{"formula": "YLuNi2Sb2", "sg": "P-4m2, tetragonal", "case": "periodic 1/1 multilayer", "xc": "DFT-PBEsol", "calculated band gap [eV]": 0.26}
{"formula": "ZnIn2GeN4", "sg": "I-42m, tetragonal", "xc": "HISS", "calculated band gap [eV]": 2.45}
{"formula": "La3CuSnSe7", "sg": "P63", "case": "+1.2% biaxial strain in the (0001) plane", "xc": "mBEEF", "calculated band gap [eV]": 1.72}
{"formula": "Ag5AuCu2", "sg": "I4/mmm, tetragonal", "xc": "DFT-r2SCAN", "calculated band gap [eV]": 0.00}
{"formula": "CsVBr6", "sg": "C2/m", "xc": "DFT-HSE06", "calculated band gap [eV]": 1.38}
{"formula": "BaSrZnF6", "sg": "Imm2", "xc": "DD-RSH-CAM", "calculated band gap [eV]": 10.87}
{"formula": "scandium niobate", "sg": "C2/m, monoclinic", "case": "biaxially strained by +2.4% in the (001) plane", "xc": "DFT-HSE06", "calculated band gap [eV]": 4.78, "expt.": "unstrained ScNbO4 (monoclinic wolframite-type, P2/c): band gap 4.8 eV (powder, UV-vis diffuse reflectance)"}
{"formula": "TiWAl", "sg": "Fmm2", "xc": "DFT-PBEsol", "calculated band gap [eV]": 0.00}
{"formula": "CaHgSe2", "sg": "R-3m, rhombohedral", "xc": "GLLB-SC", "calculated band gap [eV]": 1.40}
{"formula": "titanium diselenide", "sg": "P21/c, monoclinic", "xc": "optB88-vdW", "calculated band gap [eV]": 0.00, "expt.": "TiSe2 (P-3m1): band gap 0.07 eV"}
{"formula": "InGeS3", "sg": "P-31m, trigonal", "xc": "HSE06+D3(BJ)", "calculated band gap [eV]": 1.92}
{"formula": "MgYScHfO6", "sg": "R3, rhombohedral", "case": "biaxially strained by -1.2% in the (0001) plane", "xc": "DFT-PBEsol", "calculated band gap [eV]": 4.61}